Simulation summary

| Crystal | lab value | Functional | Electronic DOS in a window of about ±0.4 eV centered on the Fermi energy [states/eV per atom] | Spin polarisation near the Fermi level [%] | Largest on-site spin moment [Bohr magnetons] |
|---|---|---|---|---|---|
| L10 CoPt | ordered moment = 1.7 μB (for Co, on a powder) | DFT (LDA) | 1.261 | -53.29 | 1.811 |